DFT results

Compound, Symmetry, Case, Method, Remark, Result, experiment
C4Cl6, C2/m, at 1.5 GPa, HSE06+D3, -, lattice constant a 7.957 Å; lattice constant b 9.776 Å; lattice constant c 5.726 Å; density 2.018 g/cm³; mean distance to the nearest neighbour 1.587 Å; shortest distance from Cl to its first shell of neighbours 1.761 Å, -
MnGe2, P4/mmm, spins alternating (110) planes, PBEsol, -, net magnetic moment 0.0 μB per atom, -
CuV2O6, Amm2, -, PBEsol, -, lowest optical phonon at the zone centre (negative if imaginary) 11.01 cm⁻¹, -
UAs, Fm-3m, -, HISS, -, density of states within about 0.2 eV of the Fermi level 0.144 states/eV per atom; spin polarisation near the Fermi level 59.73 %; largest spin moment on one atom 2.737 μB, "ordered moment = 1.9 μB (NaCl type, for U, type f1 magnetic phase, neutron diffraction)"
TaMn2Ga, P4/mmm, -, vdW-DF-cx, -, net magnetic moment 0.5 μB per atom, -
NbZr2Ru4Ge2Si2, Immm, -, r²SCAN, -, density 8.464 g/cm³; mean distance to the nearest neighbour 2.522 Å; lattice constant a 3.854 Å; lattice constant b 6.739 Å; lattice constant c 13.31 Å; mean distance from the Nb site to its 6 nearest neighbours 2.772 Å, -
HfSn2S6, -, "sheet, +1.2% biaxial strain in its plane", HSE06@PBE, -, computed band gap 1.9 eV, -
RbSrCl3, P4/mbm, -, BEEF-vdW, -, mean electron effective mass 0.46 electron masses, -
Cs2CeCl6, P-3m1, -, SG4, -, shear modulus (Hill average) 4.70 GPa; Young's modulus (Hill average) 12.08 GPa; elastic constant C11 20.08 GPa; elastic constant C12 6.68 GPa; elastic constant C13 4.59 GPa, -
Zn6MnO8, Fm-3m, -, MACE-MPA-0 (machine-learned potential), -, longitudinal speed of sound in a polycrystal 6.237 km/s; transverse speed of sound in a polycrystal 2.977 km/s; elastic Debye temperature 452.6 K, -
In2BiAs, P-4m2, -, r²SCAN, -, volume 33 Å³ per atom, -
Lu3TlC, Pm-3m, -, r²SCAN, -, volume 22 Å³ per atom, -
CdHfF6, R-3, -, PBEsol, -, volume 19 Å³ per atom, -
Ag2ZnSnSeTe3, Cm, -, PBEsol, -, volume 30 Å³ per atom, -
C2H6Se6, P2_1/c, -, r2SCAN+D3(BJ), -, formation energy 0.2 eV per atom, -
Te, P41, -, HSEsol, -, computed smallest direct gap 1.026 eV; hole mass (harmonic mean over directions) 0.339 m_e, Te (P3121): hole mass = 0.19 m_e (density-of-states); Te (P3221): band gap = 0.33 eV
LaAuAl, C2/m, -, MACE-MPA-0 (machine-learned potential), without LO-TO splitting, highest zone-center phonon frequency 275 cm⁻¹, -
Y5Ge2O12, C2/m, "-3.6% uniaxial strain along [100], other dimensions held", PBEsol, -, "density of states within about 0.4 eV of the Fermi level 0.658 states/eV per atom; energy relative to the unstrained cell 16.09 meV/atom; uniaxial stress, positive in tension -11.46 GPa", -
Ti3Ru, Fm-3m, -, r2SCAN+SOC, -, "density of states within about 0.2 eV of the Fermi level 0.694 states/eV per atom; largest spin moment on one atom 1.236 μB; largest orbital moment on one atom, in size 0.020 μB", -
stannite-type Cu2CdSnSe4, -, -, HSE06, -, computed band gap 0.6 eV, "band gap = 0.94 eV (stannite, 300 K, direct, average or recommended value)"
In2NiAu3Sn3, P3m1, -, r²SCAN, -, density of states within about 0.2 eV of the Fermi level 0.441 states/eV per atom, -
Cu2Sb2O2SSe, P4mm, -, MACE-MPA-0+D3(BJ) (machine-learned potential), -, elastic constant C44 44.27 GPa; Poisson's ratio (Hill average) 0.327; longitudinal speed of sound in a polycrystal 4.539 km/s; transverse speed of sound in a polycrystal 2.302 km/s; elastic Debye temperature 309.1 K, -
FeAlSi2, Cmcm, -, PBEsol+DMFT, -, largest lasting moment of a d shell in the paramagnet 0.104 μB; largest instantaneous moment of a d shell 1.570 μB; mass enhancement of the quasiparticles 1.159, -
MgSe, R-3m, -, LAK, -, computed smallest direct gap 3.315 eV, "MgSe (zinc blende, F-43m): band gap = 4.05 eV (300 K)"